Compound	Symmetry	Case	measured	Functional	Volume [Å³ per atom]
V4Pt intermetallic	Fmmm	at 12 GPa	-	HISS	13
manganese aluminum silicide (Mn5AlSi4)	P4/mmm	-	-	r²SCAN	12
magnesium cadmium mercury telluride (Mg4CdHgTe6)	P1	-	-	GGA-PBEsol	34
TaNbN2	Imm2	+2.4% biaxial strain in the (001) plane	-	GGA-PBEsol	11
chromium diarsenide	Cmc2_1	-	-	r²SCAN	15
caesium uranate	I4/mmm	-	-	r²SCAN+D3(BJ)	20
Al3B4P5As2	Imm2	-	-	GGA-PBEsol	16
Na2CoF6	Fm-3m	-	-	r²SCAN	12
AgCuZnSiSe4	I-4	-	-	GGA-PBEsol	22
Si2GeSn	P2/m	-	-	GFN1-xTB (tight binding)	25
tin gallium sulfide (SnGa4S7)	Pc	+1% biaxial strain in the (001) plane	unstrained SnGa4S7 (Pc): volume = 22.91 Å³/atom (293 K, diffraction)	MACE-MPA-0 (machine-learned potential)	25
aluminum gold phosphide (AlAu5P)	P4/mmm	-	-	OFR2	17
wurtzite zinc polonide	-	-	ZnPo (F-43m): volume = 31.39 Å³/atom (diffraction)	B3PW91	32
NaCl-type stannous selenide	-	+1.5% biaxial strain in the (111) plane	unstrained SnSe (Fm-3m): volume = 27.27 Å³/atom (diffraction)	AM05	27
TiMoCN	R3m	at 3 GPa	-	DFT-LDA	10
ruthenium diselenide	P4_2/mnm	-	RuSe2 (Pa-3): volume = 17.41 Å³/atom (diffraction)	r²SCAN	20